Simulation summary

hexagonal CaFeOS in P63mc, No. 186 / hybrid DFT (HSE06) / calculated band gap: 2.56 eV [experiment: band gap = 1.43 eV (polar hexagonal layered, CaZnOS type, powder, diffuse reflectance UV-visible spectroscopy)]